Computed values

With PBEsol, we obtain for triclinic Ga$_2$ScAlO$_6$ in P1, triclinic a cell volume per atom of 10.8 Å3/atom.

Calculations on tetragonal GeSc$_2$Te$_4$ in I-4m2, tetragonal with r2SCAN yield a cell volume per atom of 29.2 Å3/atom.

With PBEsol, we obtain for rhombohedral V$_3$Sb$_2$ in R-3m, rhombohedral a cell volume per atom of 17.3 Å3/atom.

With PET-OMat-S (machine-learned potential), we obtain for Ga2AlPAs2 in I-4m2 a cell volume per atom of 22.7 Å3/atom.

With PET-OMAD-S (machine-learned potential), we obtain for PbSnTe3 in R3m a cell volume per atom of 31.3 Å3/atom.

Calculations on monoclinic Cu$_3$AgIn$_4$S$_8$ in C2, monoclinic with PBEsol yield a cell volume per atom of 21.5 Å3/atom.

With MACE-MPA-0 (machine-learned potential), we obtain for trigonal CdMnTe$_2$ in P-3m1, trigonal (remark: not the ground state) a cell volume per atom of 27.1 Å3/atom.

With rev-vdW-DF2, we obtain for monoclinic SnGeSeTe in Pm, monoclinic a cell volume per atom of 27.8 Å3/atom.

With PET-OMAD-S (machine-learned potential), we obtain for rhombohedral In$_2$PSb in R3m, rhombohedral a cell volume per atom of 29.8 Å3/atom.

In the lab, CrBr3 (R-3) shows a volume of 25.74 Å³/atom (diffraction). Calculations on CrBr3 in R-3 with rev-vdW-DF2 yield a cell volume per atom of 26.3 Å3/atom.

Calculations on orthorhombic In$_2$Al$_3$PAs$_4$ in Imm2, orthorhombic with PBEsol yield a cell volume per atom of 24.3 Å3/atom.

With PBE, we obtain for monoclinic NbAsI in Cm, monoclinic a cell volume per atom of 25.8 Å3/atom.

Calculations on monoclinic SnSiO$_4$ in P2$_1$, monoclinic with MACE-MPA-0+D3(BJ) (machine-learned potential) yield a cell volume per atom of 14.8 Å3/atom.

With PBEsol, we obtain for cubic Na$_2$Cd$_3$S$_4$ in P-43m, cubic a cell volume per atom of 24.6 Å3/atom.

With PBE, we obtain for orthorhombic MgAl$_2$ in Cmcm, orthorhombic a cell volume per atom of 18.3 Å3/atom.

Calculations on CaCd3F8 in Pm-3m with PET-OMat-S (machine-learned potential) yield a cell volume per atom of 13.9 Å3/atom.

With PBEsol, we obtain for triclinic GaAl$_2$PSbAs in P1, triclinic a cell volume per atom of 23.7 Å3/atom.

In the lab, Sr2GaTaO6 (I4/m) shows a volume of 12.27 Å³/atom (298 K, diffraction). With r2SCAN, we obtain for Sr2GaTaO6 in I4/m a cell volume per atom of 12.3 Å3/atom.

Calculations on Pt4NiPdSi3 in Pm with PBE yield a cell volume per atom of 14.2 Å3/atom.

In the lab, ZnO (P63mc) shows a volume of 11.90 Å³/atom (293 K, diffraction). With LDA, we obtain for rock-salt ZnO a cell volume per atom of 9.3 Å3/atom.

Calculations on orthorhombic FeCoB$_2$ in Pmn2$_1$, orthorhombic with PBEsol yield a cell volume per atom of 7.6 Å3/atom.

As measured, ZnS (8-layer polytype, P63mc) has a volume of 19.71 Å³/atom (diffraction). With PBEsol, we obtain for rock-salt ZnS in Fm-3m a cell volume per atom of 15.8 Å3/atom.

Calculations on K4Pb2P2BrCl in Immm with PBE+D3 (remark: doubtful: the k-mesh, or the interpolation on it, may be too coarse) yield a cell volume per atom of 34.8 Å3/atom.

Calculations on hexagonal NiCu in P-6m2, hexagonal with SevenNet-l3i5 (machine-learned potential) yield a cell volume per atom of 11.2 Å3/atom.

Calculations on tetragonal BaNi2As2 in I4/mmm with PBE yield a cell volume per atom of 20.7 Å3/atom.

With LAK, we obtain for monoclinic In$_4$GaAlAs$_2$P$_4$ in Cm, monoclinic a cell volume per atom of 25.6 Å3/atom.

With PET-MAD-S 1.6 (machine-learned potential), we obtain for orthorhombic RhWO$_2$S$_2$ in Cmmm, orthorhombic a cell volume per atom of 14.2 Å3/atom.

With PET-OMat-S (machine-learned potential), we obtain for orthorhombic ScIn$_2$N$_3$ in Immm, orthorhombic a cell volume per atom of 12.6 Å3/atom.

Calculations on monoclinic PtNi$_5$ in C2/m, monoclinic with PBEsol yield a cell volume per atom of 11.3 Å3/atom.

Calculations on trigonal CoNi$_2$ in P-3m1, trigonal with PBEsol yield a cell volume per atom of 10.4 Å3/atom.

Calculations on cubic SnP with r2SCAN yield a cell volume per atom of 21.4 Å3/atom.

Calculations on monoclinic Ta$_2$Nb$_4$O$_{15}$ in Cm, monoclinic with MACE-MPA-0 (machine-learned potential) yield a cell volume per atom of 13.4 Å3/atom.